DFT results

NiMnCoFe (space group Pmmm); PBEsol; calculated density: 9.144 g/cm3; avg. NN distance rNN: 2.442 Å; lattice parameter a: 3.452 Å; lattice constant b: 3.454 Å; length of lattice vector c: 3.479 Å; mean distance d_avg of the 12 nearest atoms from the Mn site: 2.448 Å
Mn2Ni4HgSi (space group R-3m); SevenNet-l3i5 (machine-learned potential) (remark: without LO-TO splitting); top zone-centre optical mode: 330 1/cm
FeBiSc2O6 (space group Cm), +2% biaxial strain in the (001) plane; PET-OMat-S (machine-learned potential); atomic volume: 18 Å³/atom
GaInPAs (space group Pmm2), +0.75% biaxial strain in the (001) plane; MACE-MPA-0+D3(BJ) (machine-learned potential); atomic volume: 24 Å³/atom
ZrNa3F8 (space group Cmcm); LDA; computed E_gap: 0.0 eV
ZrHf2SiO8 (space group Pm), on the lattice of Hf2ZrTiO8; HSE06; computed Eg^dir: 5.612 eV
TiGe (space group P6_3/mmc); PW91; density of states N(E) averaged over approximately EF ± 0.2 eV: 0.313 states/eV per atom; avg. Fermi velocity vF: 3.123 10⁵ m/s
CsCl-type FeCo, +2% uniaxial strain along [111]; WC; magnetization M: 2.2 μB/atom; vs experimental value: unstrained Fe0.5Co0.5 (Pm-3m): saturation moment per atom = 2.42 μB (magnetization)
Zr2Ga3Al3 (space group I-4m2), +1.6% biaxial strain in the (001) plane, other dimensions held; PET-OMAD-S (machine-learned potential); E_strain: 5.871 meV per atom; average in-plane stress (tensile positive): 3.389 GPa
Sn2SiGeO8 (space group Pmmm); PET-MAD-S 1.6+D3(BJ) (machine-learned potential); atomic volume: 10 Å³/atom
Ti3ZrSi3Ge (space group Pm); PET-OMAD-S (machine-learned potential); bulk modulus B: 138 GPa
Mn4AgO8 (space group R-3m), +0.8% uniaxial strain along [11-20]; PBEsol; atomic volume: 12 Å³/atom
SnHfO4 (space group Cmmm); RPBE+SOC; computed E_gap: 2.2 eV
AuNaO (space group P4/mmm); SevenNet-l3i5 (machine-learned potential); bulk modulus B: 53 GPa
Cu2Co (space group I4/mmm), -1% biaxial strain in the (110) plane; WC; magnetization M: 0.5 μB/atom
Zn3MgO4 (space group I-42m), -3% biaxial strain in the (100) plane; rigid-ion Morse (force field); atomic volume: 12 Å³/atom
Ga4InAs5 (space group R3m); PBE; ΔHf: -0.3 eV/atom
CsCl-type GaNi; PET-MAD-S 1.6 (machine-learned potential); atomic volume: 12 Å³/atom; vs experimental value: volume = 12.02 Å³/atom (diffraction)
SnGeSeTe (space group Pm), at 1.5 GPa; HSE06@PBE; computed E_gap: 0.4 eV
AlYO3 (space group R32), +2.4% uniaxial strain along [1-100]; MACE-MPA-0 (machine-learned potential); E_strain: 4.416 meV per atom; uniaxial stress (tension positive): 4.969 GPa
diamond cubic Sn; r2SCAN (remark: without LO-TO splitting); top zone-centre optical mode: 190 1/cm; vs experimental value: Sn (diamond cubic (alpha-Sn), Fd-3m): highest zone-centre phonon = 198 cm⁻¹ (film, 300 K, Raman spectroscopy)
Sb2TiFeO6 (space group Pmm2); PBE (remark: not the ground state); atomic volume: 14 Å³/atom
Hf2ScKO6 (space group Amm2); PBEsol; conduction-band effective mass: 1.77 m0
TiGeO4 (space group P-421m); PBE+U; computed E_gap: 1.9 eV